Calculated properties

Nb6Cr (#12)
functional: GGA-PBEsol
Debye temperature derived from elastic moduli: 221.6 K

Mo2Cr3Fe (#166), external pressure of 12 GPa
functional: GGA-PBEsol
remark: without LO-TO splitting
highest-frequency Γ mode without LO–TO splitting: 424 cm⁻¹

VNbW2C2 (#6)
functional: GGA-PBEsol
volume: 12 Å³ per atom

ZnGeN2 (#160)
functional: vdW-DF-cx
volume: 12 Å³ per atom
expt.: ZnGeN2 (Pna21): volume = 11.40 Å³/atom (diffraction)